Calculated properties

AlCuNi (P3m1) by GGA-PBEsol → lattice parameter a 2.642 Å, c 5.957 Å
InAlN2 (R-3m), neutral In vacancy, 28-atom cell by GGA-PBE (remark: doubtful: the moment doesn't fit the electron count, so bands are partly filled on this k-mesh) → net spin magnetisation per cell 1.25 Bohr magnetons, highest spin magnetic moment among all atomic sites 0.096 Bohr magnetons
NaSbSeTe (Pmn2<sub>1</sub>), neutral native Se interstitial (Se<sub>i</sub>), 32-atom simulation cell by PBEsol+D3 (remark: doubtful: the k-points may have missed a band edge, or a crossing of bands) → calculated largest E<sub>g</sub> near the Fermi energy 0.265 eV, calculated energy gap between occupied and unoccupied states 0.265 eV
BiSbSe<sub>2</sub>Te (P2/m) by PET-OMat-S+D3(BJ) (machine-learned potential) → formation energy per atom -0.3 eV atom⁻¹
CrCuO<sub>2</sub> (C2/m) by HSE → calculated largest E<sub>g</sub> near the Fermi energy 3.191 eV, calculated energy gap between occupied and unoccupied states 3.191 eV, highest spin magnetic moment among all atomic sites 2.873 Bohr magnetons; vs observed: CrCuO2 (R-3m): band gap = 3.2 eV, ordered moment = 2.8 μB (for Cr, give or take 0.2, the largest moment of an elliptical helix, at 5 K, by neutron diffraction, on a single crystal)
MoReS3Se (Pm) by PBE+D3(BJ) → DOS near E<sub>F</sub> (about ±0.4 eV) 0.412 states/eV per atom
PdPtTe4O10 (P-1), sheet, 2 layers by HSE → calculated E<sub>g</sub>^dir 1.983 eV
CrF<sub>2</sub> (P2<sub>1</sub>/c), (001) surface, 7.1 Å thin film by r²SCAN → workfunction 4.3 eV
C<sub>2</sub>N<sub>3</sub>Ti<sub>5</sub> (C2/m) by GGA-PBEsol → lattice parameter a 9.484 Å, cell length b 4.233 Å, c 6.703 Å, density ρ 5.326 g/cm^3, mean nearest-neighbor separation 2.105 Å, interaxial angle β in the conventional cell 135.0 degrees
MnRbTe<sub>2</sub> (I-4m2) by GGA-PBEsol → lattice parameter a 4.305 Å, c 14.35 Å, density ρ 4.939 g/cm^3, mean nearest-neighbor separation 2.881 Å, shortest interatomic distance 2.605 Å; vs observed: a = 4.539, c = 15.055 Å (single crystal, single-crystal X-ray diffraction)
TaWO4 (Cmmm), (010) surface, 3.6 Å film by GGA-PBE → workfunction 5.0 eV
6H-SZn, substitutional Cu on the Zn site (Cu<sub>Zn</sub>) (site 2 of 3), 1 out of 18 by PET-OMat-S (machine-learned potential) → substitutional energy 1.5 eV
AlAsIn<sub>2</sub>P<sub>2</sub> (Cm), (010) surface, 10.3 Å thin film by GGA-PBEsol → electron affinity χ 4.3 eV
LiAl3 (I4/mmm), (100) surface, 10.1 Å film by GGA-PBE → mean nearest-neighbor separation 2.803 Å, z<sub>max</sub> − z<sub>min</sub> of the slab's atomic positions 8.706 Å, shortest interatomic distance 2.742 Å
CoRh (Amm2), substitutional Mn on the Co site (Mn<sub>Co</sub>), (10-10)-oriented, in-plane biaxial strain of -1.2%, 1 of 16 sites doped by PET-OMat-S (machine-learned potential) → substitutional energy -0.3 eV
NaLi3Al4O8 (C2) by GGA-PBE → harmonic average of the effective mass of holes over crystal directions 2.745 m_e, mixing energy relative to LiAlO<sub>2</sub> and NaAlO<sub>2</sub> in the P41212 structure 21.37 meV per atom
LaSi<sub>2</sub> (Fddd) by GGA-PBE → DOS near E<sub>F</sub> (about ±0.4 eV) 0.517 states/eV per atom
NbS<sub>8</sub>VW<sub>2</sub> (P3m1), neutral S antisite on the W site (S<sub>W</sub>) (site 2 of 2), supercell size: 36 atoms, reference: pure elements by GGA-PBE (remark: doubtful: it includes the strain energy of another functional's geometry) → defect formation energy 5.7 eV
ordered Al<sub>0.5</sub>In<sub>0.5</sub>P<sub>0.25</sub>As<sub>0.5</sub>Sb<sub>0.25</sub> (Pmm2) by PBEsol+D3(BJ) → V/N 25 Å3/atom
Co<sub>5</sub>Fe<sub>2</sub>, (100) surface slab, thickness ≈ 8 Å, indexed as {310} in the underlying cubic cell, Ti substituted for the outermost Fe by r²SCAN (remark: doubtful) → workfunction 4.0 eV
ZrO2 (P42/nmc), (100) surface, 9.0 Å film by GGA-PBEsol → surface energy per unit area 1.5 J/m²; vs observed: ZrO2 (tetragonal, P42/nmc): mean surface energy = 0.9 J/m² (powder, nanostructure, surface enthalpy, nanocrystalline, area from XRD crystallite size, oxide melt solution calorimetry)
Ge<sub>6</sub>SeTe<sub>5</sub> (Cm) by HSE06@PBE → calculated largest E<sub>g</sub> near the Fermi energy 0.748 eV, calculated energy gap between occupied and unoccupied states 0.748 eV
rutile-type O<sub>2</sub>Rh, (110) surface, 6.3 Å thin film by MACE-MPA-0 (machine-learned potential) → surface energy per unit area 0.8 J/m²
BAs (P-6m2), sheet, 4 layers by HSE06@PBE (remark: doubtful) → electron affinity χ 4.2 eV
Al2AsP (Pmc21), (010) surface, 20.4 Å film by PBE+D3(BJ) → electron affinity χ 3.8 eV
NiW (P4/mmm), (110) surface, 9.4 Å thin film by GGA-PBE → DOS near E<sub>F</sub> (about ±0.2 eV) 0.904 states/eV per atom
AlAsGa<sub>2</sub>P<sub>2</sub> (P3m1), neutral P antisite on the Al site (P<sub>Al</sub>), supercell size: 24 atoms, reference: pure elements by LAK (remark: doubtful: it includes the strain energy of another functional's geometry) → defect formation energy 3.4 eV
Zn (Fm-3m), (001) surface, 9.6 Å film by GGA-PBEsol → workfunction 4.5 eV; vs observed: Zn (P63/mmc): work function = 4.31 eV (293 K, photoelectric threshold)
CGeSn<sub>2</sub> (P3m1), (11-20) surface, 7.9 Å thin film by GGA-PBE → mean nearest-neighbor separation 2.291 Å, z<sub>max</sub> − z<sub>min</sub> of the slab's atomic positions 7.476 Å, shortest interatomic distance 2.108 Å
L10 FePt (P4/mmm), (101) surface, 10.9 Å thin film by GGA-PBE → magnetic moment per atom 1.6 μ_B/atom
ordered Hf<sub>0.75</sub>Zr<sub>0.25</sub>SSe (Pm) by LDA → calculated E<sub>g</sub>^dir 0.555 eV
M'-YTaO4 (P2/c) by GGA-PBE → V/N 13 Å3/atom; vs observed: volume = 12.25 Å³/atom (diffraction)